crystal & symmetry & system & functional & calculated energy gap [eV] & expt. \\
\hline
monoclinic InGaAsSb & Cm, no. 8 & - & r²SCAN & 0.00 & - \\
tetragonal CaY2Au3(101) & P4/mmm, no. 123 & t_film = 10.1 Å & rVV10 & 0.00 & - \\
tetragonal YSc2Ni3(110) & P4/mmm, no. 123 & t_film = 6.8 Å & HSE & 0.00 & - \\
SrIn2Bi & - & (100) film, about 10 Å thick (on the ordered crystal's own axes), with Tl for the outermost In & HSE & 0.00 & - \\
hexagonal Fe3Al & P6_3/mmc, no. 194 & - & DFT-LDA & 0.00 & Fe3Al (Fm-3m): band gap = 0 eV (metallic, no gap) \\
orthorhombic Ir2CoNiRh2Al8 & Imm2, no. 44 & - & HSE12s & 0.00 & - \\
SrRuPF & P4/nmm & (100) surface, 8.0 Å film & HISS & 0.00 & - \\
tetragonal Cs2InCl5 & I4mm, no. 107 & - & HSE & 5.04 & - \\
orthorhombic Ba2HgAsP & Cmc2_1, no. 36 & - & MS1 & 0.47 & - \\
ZrP2O7 & Pnnm & (001) surface, 10.9 Å film & HSE03 & 4.09 & - \\
MgAs2 & - & (001) film, about 8 Å thick, with P for the outermost As & r²SCAN & 1.32 & - \\
rhombohedral Hg2Zn3SeTe4 & R3m, no. 160 & - & HISS & 0.79 & - \\
BaCaCdPAs & Cmc21 & - & r²SCAN & 1.20 & - \\
tetragonal BaCa3Se4(110) & P4/mmm, no. 123 & t_film = 9.2 Å & GGA-PBEsol & 1.88 & - \\
monoclinic InGa2Te3 & C2/m, no. 12 & nanosheet, 2 ML & vdW-DF-cx & 1.36 & - \\
cubic TiIrZn2(110) & F-43m, no. 216 & t_film = 8.6 Å & r²SCAN & 0.00 & - \\
monoclinic HfZrTaS6 & Cm, no. 8 & nanosheet, 1-layer slab & HSE06+D3(BJ) & 0.00 & - \\
monoclinic MnRh3Ga2 & P2/m, no. 10 & - & HSE12s & 0.00 & - \\
Y2ZnAl & Fm-3m & (110) surface, 10.0 Å film & HISS & 0.00 & - \\
rhombohedral PdAl4Si(11-20) & R-3m, no. 166 & t_film = 8.5 Å & HSE & 0.00 & - \\
orthorhombic Gd3Pd3Cd2Sn & Amm2, no. 38 & - & GGA-PBEsol & 0.00 & - \\
monoclinic ZrTiSb2 & P2_1, no. 4 & - & MS-PBEl & 0.00 & - \\
LuPtAl & Pnma & (010) surface, 8.7 Å film & HSE & 0.00 & - \\
tetragonal Sr2CuGe2O7(100) & P-42_1m, no. 113 & t_film = 8.3 Å & PBEsol+DMFT & 1.87 & - \\
tetragonal Nb5Se4 & I4/m, no. 87 & - & PBEsol+DMFT & 0.00 & band gap = 0 eV (a metal, no gap) \\
tetragonal LaHf2Ir2(100) & I4/mmm, no. 139 & t_film = 8.9 Å & HSE & 0.00 & - \\
Au3Cu2 & - & (001)-oriented film, thickness ≈ 13 Å, indexed as {111} in the underlying tetragonal cell, Ag substituted for the outermost Au & GGA-PBEsol & 0.00 & - \\
tetragonal ScZrInGa(110) & P4mm, no. 99 & t_film = 6.5 Å & TASK & 0.00 & - \\
rhombohedral NbSe2H & R3m, no. 160 & - & HISS & 2.24 & - \\
Au6Ag5Sn & - & (010)-oriented film, ~9 Å thick ({11-20} of the parent hexagonal lattice) & rMS-RPBEl & 0.00 & - \\
trigonal AlSiCN & P3m1, no. 156 & - & SCAN+rVV10 & 3.85 & - \\
In4PAs3 & Pmn21 & (110) surface, 8.3 Å film & HISS & 1.42 & - \\